{"compound": "HgMgSi2P4", "space_group": "No. 82", "method": "PBEsol", "Debye characteristic temperature from elastic data [K]": 366.6}
{"compound": "In2AgSrGe", "space_group": "No. 107", "method": "MS-B86bl", "formation enthalpy [eV atom⁻¹]": -0.39}
{"compound": "cubic SnO2", "space_group": "No. 205", "system": "uniaxial strain ε = +0.5% along [111]", "method": "PBEsol", "atomic volume [Å³/atom]": 11.2, "experiment": "unstrained SnO2 (P42/mnm): volume = 11.91 Å³/atom (diffraction)"}
{"compound": "SnS2", "space_group": "No. 72", "method": "AFQMC", "energy of cohesion [eV atom⁻¹]": 3.531, "experiment": "SnS2 (P-3m1): cohesive energy = 3.49 eV per atom (heats of formation)"}
{"compound": "NbScO4", "space_group": "No. 30", "system": "in the AlNbO4 lattice", "method": "HSE06", "calculated smallest direct gap [eV]": 4.734, "experiment": "unstrained NbScO4 (monoclinic wolframite-type, P2/c): band gap = 4.8 eV (powder, UV-vis diffuse reflectance)"}
{"compound": "GaRh3", "space_group": "No. 221", "method": "HSEsol+SOC", "atomic volume [Å³/atom]": 13.3}
{"compound": "RbLiCd3O4", "space_group": "Cm", "method": "HSE06", "remark": "without LO-TO splitting", "ω_max(Γ) [cm-1]": 524}
{"compound": "Rb2AgRhH6", "space_group": "P-3m1", "system": "-4.5% biaxial strain in the (0001) plane", "method": "PBEsol", "ε_s": 8.1}
{"compound": "AgSb2", "space_group": "P-3m1", "system": "on the lattice of CdSb2", "method": "OFR2", "electronic DOS in a window of about ±0.2 eV centered on the Fermi energy [states/eV per atom]": 0.448, "mean magnitude of the group velocity on the Fermi surface [10⁵ m/s]": 8.113}
{"compound": "Ni3Ca2As", "space_group": "No. 166", "method": "HSE06", "atomic volume [Å³/atom]": 16.0}
{"compound": "Sr3OS2", "space_group": "No. 164", "method": "r2SCAN", "electron effective mass [mₑ]": 0.45}
{"compound": "BaRu2BP", "space_group": "I4mm", "method": "SevenNet-l3i5 (machine-learned potential)", "modulus of rigidity (Hill average) [GPa]": 35.21, "VRH Young's modulus [GPa]": 93.41, "C11 [GPa]": 181.9, "C12 [GPa]": 90.90, "C13 [GPa]": 53.67, "C33 [GPa]": 101.0}